BLYP predicts that Sn substituting for Mg in post-perovskite MgGeO3 (Cmcm) (1 in 6) has a calculated largest energy gap near the Fermi level of 1.306 eV and a calculated energy gap between occupied and unoccupied states of 0.851 eV. Measurements on undoped MgGeO3 (Pbca) find an optical gap of 5.68 eV (polycrystal, 295 K, diffuse reflectance).
HSE gives the Zn_Ag defect in Ni₂AgAsO₆ (R3, #146) (1-in-4 replacement) (remark: doubtful) a calculated largest energy gap near the Fermi level of 0.360 eV, a calculated energy gap between occupied and unoccupied states of 0.249 eV, a total spin moment ms of the cell of 7 μ_B and a maximum site-projected spin moment of 1.727 μ_B.
r²SCAN predicts that the Cl_Se defect (next to 3 Mg and 3 Pb) in Pb₃MgSe₂Te₂ (R3m, #160) (1-in-8 replacement) has a calculated largest energy gap near the Fermi level of 0.660 eV and a calculated energy gap between occupied and unoccupied states of 0.000 eV.
HSE03 gives the As_S defect (site 5 of 8) in ordered Cd₀.₇₅Zn₀.₂₅S (P3m1, #156) (1-in-24 replacement) a calculated largest energy gap near the Fermi level of 0.945 eV, a calculated energy gap between occupied and unoccupied states of 0.476 eV, a total spin moment ms of the cell of 1 μ_B and a maximum site-projected spin moment of 0.301 μ_B.
RS-DDH predicts that the Znᵢ[0] defect in ordered Cd₀.₁₂₅Zn₀.₈₇₅Se₀.₁₂₅Te₀.₈₇₅ (Pm, #6) (32-atom simulation cell) has a calculated largest energy gap near the Fermi level of 0.905 eV and a calculated energy gap between occupied and unoccupied states of 0.905 eV.
HSE predicts that CsNa2H2F (Immm) has a calculated largest energy gap near the Fermi level of 3.754 eV and a calculated energy gap between occupied and unoccupied states of 3.754 eV.
LDA gives ordered In₀.₂₅Ga₀.₅Al₀.₂₅As (I4̄, #82) a calculated largest energy gap near the Fermi level of 0.391 eV and a calculated energy gap between occupied and unoccupied states of 0.391 eV.
TM gives Se substituting for Te (6-fold site) in Te4O9 (R-3) (1 in 8) a calculated largest energy gap near the Fermi level of 2.152 eV and a calculated energy gap between occupied and unoccupied states of 2.152 eV.
HSE predicts that the Ga_In defect in PtInAgO₄ (Imma, #74) (1-in-4 replacement) has a calculated largest energy gap near the Fermi level of 2.062 eV and a calculated energy gap between occupied and unoccupied states of 2.062 eV.
HSE gives the Oᵢ[0] defect in ordered Mg₀.₅Cd₀.₅In₂O₄ (C2/m, #12) (28-atom simulation cell) a calculated largest energy gap near the Fermi level of 2.207 eV and a calculated energy gap between occupied and unoccupied states of 2.207 eV.
DD-RSH-CAM gives FeLaBa₂O₆ (Fm3̄m, #225) (remark: not the ground state) a calculated largest energy gap near the Fermi level of 1.460 eV, a calculated energy gap between occupied and unoccupied states of 1.460 eV and a maximum site-projected spin moment of 3.621 μ_B.
r²SCAN gives the In_Zn defect in Zn₂MgO₃ (I4/mmm, #139) (1-in-10 replacement) a calculated largest energy gap near the Fermi level of 1.825 eV and a calculated energy gap between occupied and unoccupied states of 0.000 eV. Experimentally, Zn2MgO3 (alloy, P63mc) has a band gap of 3.99 eV (film, optical transmission).
optB88-vdW gives ordered CdS₀.₄Se₀.₄Te₀.₂ (Cm, #8) a calculated largest energy gap near the Fermi level of 0.372 eV and a calculated energy gap between occupied and unoccupied states of 0.372 eV.
HSE predicts that In₂ScYN₄ (Cmmm, #65) has a calculated largest energy gap near the Fermi level of 0.983 eV and a calculated energy gap between occupied and unoccupied states of 0.983 eV.
HSE predicts that Al₃Ga₃PAs₅ (Pmm2, #25) has a calculated largest energy gap near the Fermi level of 2.045 eV and a calculated energy gap between occupied and unoccupied states of 2.045 eV.
LDA predicts that the Bi_Se defect (site 2 of 3) in ordered RbSbS₀.₅Se₁.₅ (P1, #1) (1-in-12 replacement) has a calculated largest energy gap near the Fermi level of 0.906 eV and a calculated energy gap between occupied and unoccupied states of 0.267 eV.
HSE gives a neutral In vacancy in InAlAsSb (Pmn21) (32-atom cell) (remark: doubtful: the run may have ended in a false, metastable or unconverged electronic or spin state) a calculated largest energy gap near the Fermi level of 0.758 eV, a total spin moment ms of the cell of 0.499 μ_B and a maximum site-projected spin moment of 0.362 μ_B.
RS-DDH predicts that Al₂Sc₃YN₆ (C2/m, #12) has a calculated largest energy gap near the Fermi level of 1.289 eV and a calculated energy gap between occupied and unoccupied states of 1.289 eV.
optB88-vdW predicts that SnZnSc₂N₄ (Pm, #6) has a calculated largest energy gap near the Fermi level of 0.965 eV and a calculated energy gap between occupied and unoccupied states of 0.965 eV.
r²SCAN+D4 predicts that the Se_Br defect in Ba₂H₃Br (P3̄m1, #164) (1-in-9 replacement) (remark: doubtful: the k-mesh, or the interpolation on it, may be too coarse) has a calculated largest energy gap near the Fermi level of 2.573 eV.
HSE06+D3(BJ) predicts that the V_Te[0] defect (site 1 of 2) in ordered In₀.₅Ga₀.₅Se₀.₇₅Te₀.₂₅ (P3m1, #156) (48-atom simulation cell) has a calculated largest energy gap near the Fermi level of 0.605 eV and a calculated energy gap between occupied and unoccupied states of 0.605 eV.
HSE gives a neutral Ag vacancy in NaAgV2O4F4 (P2/c) (48-atom cell) a calculated largest energy gap near the Fermi level of 2.438 eV, a calculated energy gap between occupied and unoccupied states of 0.270 eV, a total spin moment ms of the cell of 1 μ_B and a maximum site-projected spin moment of 0.296 μ_B.
GGA-PBEsol gives the P_O defect in alpha-BeO (dopant: P, 6.25%) a calculated largest energy gap near the Fermi level of 4.059 eV and a calculated energy gap between occupied and unoccupied states of 0.456 eV. In the lab, undoped BeO (P63mc) shows a band gap of 10.6 eV.
HSE predicts that the Ge_P defect (site 1 of 3) in ordered Ga₀.₄Al₀.₆P (I4̄m2, #119) (1-in-25 replacement) has a calculated largest energy gap near the Fermi level of 1.740 eV, a calculated energy gap between occupied and unoccupied states of 0.099 eV and a maximum site-projected spin moment of 0.189 μ_B.